Task: estimate the PET-MAD-S 1.6 (machine-learned potential) result for MgZnO2 in P-4m2 ((001) plane strained biaxially by +1%).
Answer: E(ε) − E(0) 0.711 meV atom⁻¹ and average of the two in-plane principal stresses (tension taken as positive) 0.926 GPa

Q: What does rVV10 give for GeSb2S4 in I-4m2 (remark: without LO-TO splitting)?
A: The highest-frequency Γ mode without LO–TO splitting is 212 1/cm.

Task: estimate the EAM (force field) result for PdAg3 in P-6m2.
Answer: volume 16.5 Å³/atom

Q: What does MACE-MPA-0+D3(BJ) (machine-learned potential) give for Hf2SSe3 in P3m1 ((0001) plane strained biaxially by -2%)?
A: The volume is 22.6 Å³/atom.

Q: What does PBE+D4 give for AgCd2AlTe4 in Amm2 (remark: doubtful: the gap is so narrow that the bands may be inverted)?
A: The electron effective mass is 0.06 m_0.

Q: What does PBEsol+U give for LiCrAsI in P3m1?
A: The magnetization M is 0.75 μB per atom.

Task: estimate the rVV10 result for SrPbTiSnO6 in R3m (+1.5% uniaxial strain along [0001]).
Answer: calculated bandgap 2.81 eV

Task: estimate the r2SCAN result for MgTiO3 in R3m.
Answer: wavenumber of the lowest-lying optical phonon at the Brillouin zone centre (negative if imaginary) -92.21 1/cm

Task: estimate the PBE result for MnCoNi6 in P4/mmm (under uniaxial strain of -1% in the [001] direction).
Answer: average transverse strain 0.365 %

Q: What does PET-OMAD-S+D3(BJ) (machine-learned potential) give for ZrPtS4 in P2/c?
A: The volume is 18.7 Å³/atom.

Q: What does r2SCAN give for TiMo2N3 in P-6m2?
A: The electronic density of states near the Fermi level (within about 0.4 eV) is 0.438 states/eV per atom and the energy relative to the P-3m1 ordering is 15.68 meV atom⁻¹.

Task: estimate the PBE result for MgCr6Al2GaAs3 in P-6m2 ((0001) plane strained biaxially by +0.5%).
Answer: (0001) out-of-plane strain -0.203 %

Task: estimate the PBEsol result for Sr2FeCoO6 in P4/mmm.
Answer: electronic density of states near the Fermi level (within about 0.2 eV) 0.366 states/eV per atom, spin polarisation near the Fermi level -55.62 % and maximum local spin moment 2.699 Bohr magnetons

Task: estimate the rev-vdW-DF2 result for Ga2Ge2Te5 in P-3m1.
Answer: formation energy per atom -0.13 eV/atom

Q: What does PBE give for YInAlN3 in C2/m (remark: doubtful: it includes the strain energy of another functional's geometry)?
A: The formation energy per atom is -0.84 eV/atom.

Task: estimate the PBE+U result for LiV8GaO16 in P-1.
Answer: volume 11.7 Å³/atom

Q: What does r2SCAN give for CuAu-ordered Ga2SbAs in P-4m2?
A: The Debye characteristic temperature from elastic data is 298.4 K.

Q: What does PBEsol give for CrB2 in P63/mmc (at 8 GPa)?
A: The electronic density of states near the Fermi level (within about 0.4 eV) is 0.354 states/eV per atom.

Task: estimate the LDA result for PdTaNbSe6 in Cm (-0.75% biaxial strain in the (001) plane).
Answer: electronic density of states near the Fermi level (within about 0.2 eV) 0.179 states/eV per atom

Q: What does LAK give for ZrNbB4 in P6/mmm (on the lattice of TiNbB4)?
A: The electronic density of states near the Fermi level (within about 0.2 eV) is 0.202 states/eV per atom.

Task: estimate the PBEsol result for TlBiSeTe in R3m ((0001) plane strained biaxially by -3%).
Answer: calculated bandgap 0.00 eV

Q: What does PBE give for SiC in P3m1?
A: The volume is 10.8 Å³/atom.
When SiC (R3m) is measured, the volume is 10.33 Å³/atom (diffraction).

Task: estimate the SevenNet-0 (machine-learned potential) result for Nd2MnO4 in I4/mmm (remark: doubtful: it relaxed to a cell whose proportions differ from the given one's by over 8%).
Answer: wavenumber of the lowest-lying optical phonon at the Brillouin zone centre (negative if imaginary) 90.63 1/cm

Task: estimate the PBEsol result for HfTi4N5 in R-3m ((0001) plane strained biaxially by +1%).
Answer: unit-cell parameter a 3.055 Å, c-axis lattice parameter 36.57 Å, calculated density 7.413 g/cm^3, mean nearest-neighbour (NN) spacing 2.136 Å, minimum first-shell coordination distance d_min of Ti 2.121 Å and maximum first-shell bond length around titanium 2.148 Å

Task: estimate the PET-OMat-S (machine-learned potential) result for CdLiBi in P4/nmm (remark: without LO-TO splitting).
Answer: highest-frequency Γ mode without LO–TO splitting 279 1/cm

Task: estimate the PET-OMat-S (machine-learned potential) result for BiAlPAs in P3m1.
Answer: wavenumber of the lowest-lying optical phonon at the Brillouin zone centre (negative if imaginary) 43.61 1/cm

Q: What does PBEsol give for HfZrTi2O8 in Cmm2 (+1% axial strain along [100] at fixed cross-section) (remark: without LO-TO splitting)?
A: The highest-frequency Γ mode without LO–TO splitting is 777 1/cm.

Task: estimate the PBEsol result for Y4O4SeTe in C2/m (remark: doubtful: it includes the strain energy of another functional's geometry).
Answer: formation energy per atom -3.11 eV/atom

Q: What does PBEsol give for TaVN in P4/nmm (remark: without LO-TO splitting)?
A: The highest-frequency Γ mode without LO–TO splitting is 566 1/cm.

Q: What does SevenNet-l3i5 (machine-learned potential) give for MgSnZn2O4 in P3m1?
A: The volume is 13.9 Å³/atom.

Q: What does PBEsol give for GaAl3P2As2 in Pm (remark: doubtful)?
A: The ε_∞ (isotropic average) is 9.633 and the n_∞ (orientational average) is 3.104.

Q: What does PBE give for wurtzite BAs in P63mc ((0001) plane strained biaxially by -2%)?
A: The E(ε) − E(0) is 13.52 meV atom⁻¹ and the average of the two in-plane principal stresses (tension taken as positive) is -8.036 GPa.